Calculated properties

Formula & Space group & System & Method & Remark & Magnetization M [μ_B/atom] & measured \\
\hline
trigonal Mg3Mn3Se4Te2 & P3m1 & +3% biaxial strain in the (0001) plane, other dimensions held & v2-sregTM & not the ground state & 1.2 & - \\
Re2FeSn3 & Cmmm & on the lattice of Mn2FeSn3 & HSE12s & - & 0.7 & - \\
trigonal BaSr2CoSi2O8 & P-3m1 & - & DFT-r2SCAN & - & 0.2 & - \\
FeMnPt3Ni4 & Imm2 & - & BEEF-vdW & - & 1.0 & - \\
cubic VNiSb & F-43m & at 2.5 GPa & DFT (LDA) & - & 0.6 & - \\
rhombohedral Mn2GaB6 & R-3m & - & vdW-DF-cx+SOC & - & 0.6 & - \\
trigonal InMnGaF6 & P312 & - & DFT-HSE06 & - & 0.6 & - \\
monoclinic MnRuAs4 & P2/m & - & vdW-DF-cx & - & 0.2 & - \\
CuCrSe2 & R3m & at 5 GPa & r2SCAN+rVV10 & - & 0.8 & - \\
monoclinic InGaAlVAs4 & Pm & +2.4% uniaxial strain along [100], other dimensions held & DFT-PBEsol & - & 0.2 & - \\
rhombohedral MoNi4 & R-3m & - & PBEsol+SOC & - & 0.3 & - \\
tetragonal Sr2FeO2F2 & I4/mmm & -1.2% uniaxial strain along [110] & DFT-HSE06 & - & 0.6 & - \\
tetragonal Mg2RuPtCu4 & I4/mmm & - & MS-B86bl & - & 0.1 & - \\
cubic RhCu & Pm-3m & - & r2SCAN+SOC & - & 0.6 & - \\
monoclinic MgMn2O3 & C2/m & - & WC & - & 0.0 & - \\
VGeO4 & I-4 & - & PBEsol+SOC & - & 0.2 & - \\
tetragonal Y4TiAl5 & P4/mmm & - & DFT-HSE06 & - & 0.1 & - \\
cubic CrAl & Pm-3m & - & DFT (LDA) & not the ground state & 1.3 & - \\
tetragonal TiCo2Sn & I4/mmm & - & DFT-PBEsol & - & 0.5 & TiCo2Sn (L2_1 Heusler, Fm-3m): saturation moment per atom = 0.4925 μB (5 K, SQUID magnetometry) \\
monoclinic VZrS3Se & Cm & - & rVV10 & - & 0.2 & - \\
rhombohedral MnCuF6 & R-3 & - & DFT (LDA) & not the ground state; doubtful: the cell isn't fully relaxed & 0.5 & - \\
GdVO4 & P4/nbm & -1% uniaxial strain along [110] & DFT-HSE06 & - & 1.2 & - \\
trigonal SrIrRhO6 & P312 & - & PBEsol+SOC & doubtful & 0.0 & - \\
cubic BaFeO3 & Pm-3m & -2.25% biaxial strain in the (001) plane & LDA+U & - & 0.8 & unstrained BaFeO3 (cubic perovskite, Pm-3m): saturation moment per atom = 0.7 μB (powder, in a saturating field, magnetisation) \\